Simulation summary

When Ca [I4/mmm] is calculated with r2SCAN, the V/N is 43 Å³/atom. Experiment gives Ca (Fm-3m) a volume of 43.34 Å³/atom (diffraction).
When tetragonal K2AuI4 [P4/mmm] is calculated with r²SCAN+rVV10, the total magnetic moment per atom is 0.0 μB/atom.
We ran HSEsol on hexagonal RbCdSb [P-6m2] and found that its total magnetic moment per atom is 0.0 μB/atom.
We ran r2SCAN on rocksalt PaN and found that its compression modulus is 234 GPa.
When monoclinic NiPdIn2 [C2/m] is calculated with r2SCAN, the ρ is 9.20 g/cm³, the ΔE vs. competing phases is 47 meV/atom, the atomisation energy per atom is 3.74 eV/atom and the total DOS at the Fermi energy is 0.41 per eV per atom.
We ran r²SCAN+D4 on orthorhombic POI3 [Pnma] and found that its total magnetic moment per atom is 0.0 μB/atom.
When rhombohedral KHg4Sb3 [R-3m] is calculated with r2SCAN, the calculated band gap is 0.0 eV.
We ran r2SCAN on hexagonal LaCu4Zn [P-6m2] and found that its V/N is 16 Å³/atom.